Calculated properties

Measurements on Ba2LaRuO6 (C2/m) find an ordered moment of 1.96 μB (for Ru, give or take 0.1, by neutron diffraction). When Ba2LaRuO6 (barium lanthanum ruthenium oxide) (space group C2/m, monoclinic) is calculated with DFT-r2SCAN, the maximum magnetic moment on an individual atom is 1.61 Bohr magnetons, the saturation magnetization is 0.00 T and the E(lowest non-FM order) − E(FM) is -33 meV per magnetic atom.

We ran DFT-r2SCAN on MgTi$_{3}$O (space group Cmcm) (remark: the magnetic order is undecided) and found that its maximum magnetic moment on an individual atom is 0.23 Bohr magnetons, its saturation magnetization is 0.00 T, its magnitude of the spin polarisation of the Fermi-level density of states is 0.00 % and its E(lowest non-FM order) − E(FM) is -3 meV per magnetic atom.

We ran r2SCAN+U on Rb$_{2}$NiO$_{2}$ (space group I4/mmm) and found that its maximum magnetic moment on an individual atom is 1.35 Bohr magnetons, its saturation magnetization is 0.00 T and its E(lowest non-FM order) − E(FM) is -4 meV per magnetic atom.

We ran DFT-r2SCAN on MgCr2Nb2S8 (space group Imm2) (remark: the magnetic order is undecided) and found that its maximum magnetic moment on an individual atom is 2.70 Bohr magnetons, its saturation magnetization is 0.00 T and its E(lowest non-FM order) − E(FM) is -4 meV per magnetic atom.